Computed values

copper monosulfide (P6_3mc, hexagonal) | WC | density of states within about 0.2 eV of the Fermi energy: 0.804 states/eV per atom
ScGe2SbTe5 (P3m1, trigonal) | MACE-MPA-0 (machine-learned potential) (remark: doubtful: it includes the strain energy of another functional's geometry) | ΔEf: -0.42 eV/atom
Ba5V3Ni2O15 (P-3m1, trigonal) | PBE+U | ΔEf: -2.58 eV/atom
ordered Ta0.5Nb0.5N (P2/m, monoclinic) | DFT (PBE) (remark: doubtful: it includes the strain energy of another functional's geometry) | ΔEf: -0.92 eV/atom
fluorite-type barium chloride, +1.5% strain applied along the [001] axis | PBE+D3(BJ) | volume per atom: 32.7 Å³/atom; vs observed: unstrained BaCl2 (Fm-3m): volume = 32.95 Å³/atom (diffraction)
AlB5N4As2 (P3m1, trigonal) | rVV10 | ΔEf: 0.10 eV/atom
CoFe (R-3m, rhombohedral), -0.75% strain applied along the [0001] axis | PET-OMat-S (machine-learned potential) | volume per atom: 11.3 Å³/atom; vs observed: unstrained CoFe (Pm-3m): volume = 11.66 Å³/atom (diffraction)
InAlSb2 (P-4m2) | DFT (r2SCAN) | wavenumber of the lowest-lying optical phonon at the Brillouin zone centre (negative if imaginary): 53.54 cm-1
La2NiTiO6 (P4/mmm, tetragonal) | PET-OMat-S (machine-learned potential) (remark: without LO-TO splitting) | highest Γ-point phonon frequency: 703 cm-1
Na2TaNbO6 (R3, rhombohedral), +0.75% strain applied along the [0001] axis | DFT (PBE) | strain energy Es: 0.357 meV per atom | uniaxial normal stress (compression negative): 1.235 GPa
KMgAs (P4/nmm, tetragonal), ε_biax = -1.5% in the (100) plane | DFT (PBE) (remark: without LO-TO splitting) | highest Γ-point phonon frequency: 293 cm-1
Ti3P-type Nb3Si (P42/n) | DFT (PBEsol) | volume per atom: 16.6 Å³/atom; vs observed: volume = 16.95 Å³/atom (diffraction)
KTl2CrO3 (Pnma) | DFT (r2SCAN) | net spin moment: 0.42 μB/atom
ZrPt6Si6 (P6/mmm, hexagonal), 10 GPa | DFT (PBEsol) (remark: doubtful) | density of states within about 0.4 eV of the Fermi energy: 0.452 states/eV per atom
InBPSb (Pmm2) | DFT (PBEsol) (remark: without LO-TO splitting) | highest Γ-point phonon frequency: 778 cm-1
CdBrI (P-4m2, tetragonal) | r²SCAN+rVV10 | calculated energy gap: 2.28 eV